First-principles data

As3 Ga4 Sb1 in P3m1, Ga-site In (InGa) (site 3 of 4), 1 out of 16 by PBEsol => lattice constant a 4.110 angstrom, c lattice constant 13.52 angstrom, mean dopant-site bond length (CN = 4) 2.646 angstrom, volumetric strain based on volume per atom 1.292 %
As2 Ru2 Sr1 in I4/mmm by PBEsol => lattice constant a 4.165 angstrom, c lattice constant 10.98 angstrom, volumetric mass density 7.668 g cm⁻³, average nearest-neighbor distance 2.592 angstrom, minimum atomic pair distance r_min 2.410 angstrom; vs experiment: a = 4.171, c = 11.184 Å (ThCr2Si2-type tetragonal, powder XRD)
Cd8Zn4Se5S3Te4 in P1 by PBEsol => lattice constant a 8.098 angstrom, b-axis lattice constant 8.501 angstrom, c lattice constant 10.99 angstrom
Ba2SrSn3O9 in P4/mmm by PBEsol => lattice constant a 4.105 angstrom, c lattice constant 12.31 angstrom
Hf1 O8 Si2 Sn1 in I-4m2, Si-site Al (AlSi) (site 2 of 2), 1 out of 6 by PBEsol => lattice constant a 6.537 angstrom, c lattice constant 6.084 angstrom, mean dopant-site bond length (CN = 4) 1.745 angstrom, volumetric strain based on volume per atom 1.019 %
MgScGaO4 in R3m by PBEsol => lattice constant a 3.299 angstrom, c lattice constant 25.05 angstrom
Si1 Sn1 in R3m, Sn-site Sb (SbSn) (site 4 of 5), x_Sb = 5% by PBEsol => lattice constant a 4.231 angstrom, c lattice constant 51.97 angstrom, mean dopant-site bond length (CN = 4) 2.808 angstrom, volumetric strain based on volume per atom 0.119 %
Al2 In1 O6 Sc1 in P-3m1 by PBEsol => lattice constant a 3.240 angstrom, c lattice constant 11.70 angstrom
TiSn2Se6 in P-3m1 by PBE+D3(BJ) => lattice constant a 3.741 angstrom, c lattice constant 17.82 angstrom
Al1 Li2 O4 V1, slab cut parallel to the (100) plane, thickness t ≈ 10 Å (ordered-cell indices) by PBEsol => lattice constant a 5.899 angstrom, b-axis lattice constant 6.510 angstrom, average nearest-neighbor distance 1.853 angstrom, thickness excluding van der Waals radii 8.354 angstrom
thortveitite-type Mg2As2O7, As-site Si (SiAs), 1 out of 6 by PBE => lattice constant a 6.632 angstrom, b-axis lattice constant 8.574 angstrom, c lattice constant 4.833 angstrom, mean dopant-site bond length (CN = 4) 1.636 angstrom, volumetric strain based on volume per atom -1.069 %
YTaO4 in P21/c by PBE => lattice constant a 7.610 angstrom, b-axis lattice constant 5.348 angstrom, c lattice constant 7.601 angstrom, volumetric mass density 7.249 g cm⁻³, average nearest-neighbor distance 2.011 angstrom, conventional-cell β 98.59 degrees; vs experiment: YTaO4 (phase not stated): density 7.5 g/cm³ (Nb-activated phosphor)